| formula | symmetry | case | expt. | method | remark | formation energy [eV per atom] |
|---|---|---|---|---|---|---|
| TiHfSr2O6 | P4/mmm | - | - | DFT-PBE | - | -3.3 |
| Y3TlZnAsP3 | R3m | - | - | DFT-PBE | - | -0.8 |
| zinc blende SiGe | F-43m | - | - | DFT-PBE | - | 0.0 |
| AlIn4P2As3 | R3m | - | - | PBE+D3(BJ) | doubtful: it includes the strain energy of another functional's geometry | -0.2 |
| Sb2Se3 | - | sheet | - | DFT-PBEsol | - | -0.2 |
| HfZrH4 | Imma | - | - | DFT-PBE | doubtful: it includes the strain energy of another functional's geometry | -0.5 |
| TiHfMg2O6 | P4/mmm | - | - | MACE-MPA-0 (machine-learned potential) | - | -2.7 |
| Al3CuHf2 | Cm | - | - | DFT-PBEsol | - | -0.4 |
| GeO2 | P43212 | - | GeO2 (hexagonal, P3121): formation enthalpy -558.35 kJ/mol (298 K) | DFT-r2SCAN | - | -1.7 |
| stannic sulfide | Fd-3m | - | SnS2 (P-3m1): formation enthalpy -167 kJ/mol (298 K) | DFT-PBE | - | -0.4 |
| SnZnSe2 | R3m | - | - | r2SCAN+D3(BJ) | doubtful: it includes the strain energy of another functional's geometry | -0.5 |
| Al2Ga2InP5 | Cm | - | - | DFT-PBE | - | -0.5 |
| hafnium trisulphide | P21/m | - | - | LAK | doubtful: it includes the strain energy of another functional's geometry | -1.4 |
| GaInTe5 | I-4 | - | - | DFT-PBEsol | - | -0.2 |
| Na3BP2 | P21/c | - | - | PET-OMat-S (machine-learned potential) | - | -0.3 |
| GST-124 | R3m | sheet, layer number N = 1 | - | DFT-r2SCAN | doubtful: it includes the strain energy of another functional's geometry | -0.1 |
| ZnCdS2 | P3m1 | - | - | DFT-PBEsol | - | -0.7 |
| HfZrCa2O6 | R3m | - | - | MACE-MPA-0 (machine-learned potential) | - | -3.4 |
| ZrHf2Se6 | C2/m | - | - | vdW-DF-C09 | - | -1.4 |
| Co2Ta4N | Fd-3m | - | - | DFT-PBE | - | -0.6 |
| Pt8Co5Fe3 | Amm2 | - | - | MACE-MPA-0 (machine-learned potential) | - | -0.1 |
| SiGeAs2O | P21 | - | - | DFT-PBEsol | - | -0.5 |
| GeSi3O8 | Cmmm | - | - | DFT-PBEsol | doubtful: it includes the strain energy of another functional's geometry | -2.5 |
| Hf2TiSnS8 | Cm | sheet, 1 layer | - | PBE+D3(BJ) | - | -1.2 |
| rock-salt ScN | Fm-3m | - | formation enthalpy -284.5 kJ/mol (single crystal, 298 K) | DFT-PBEsol | - | -2.1 |
| Ti4TaC5 | R-3m | - | - | DFT-PBEsol | - | -0.9 |
| γ-HAlO2 | Cmc21 | - | formation enthalpy -2.579 eV/atom (powder, high-temperature oxide-melt calorimetry) | MACE-MPA-0+D3(BJ) (machine-learned potential) | - | -2.5 |
| Li7NaF8 | Fm-3m | - | - | DFT-PBE | doubtful: it includes the strain energy of another functional's geometry | -2.9 |
| AgInTe2 | I-42d | - | formation enthalpy -123 kJ/mol | WC | doubtful: it includes the strain energy of another functional's geometry | -0.2 |
| GaNbSi2 | P21 | - | - | DFT-PBEsol | - | -0.2 |
| Pb3SnS4 | Pm-3m | - | - | SevenNet-l3i5 (machine-learned potential) | - | -0.5 |
| InSc3N4 | C2/m | - | - | PET-MAD-S 1.6 (machine-learned potential) | - | -1.6 |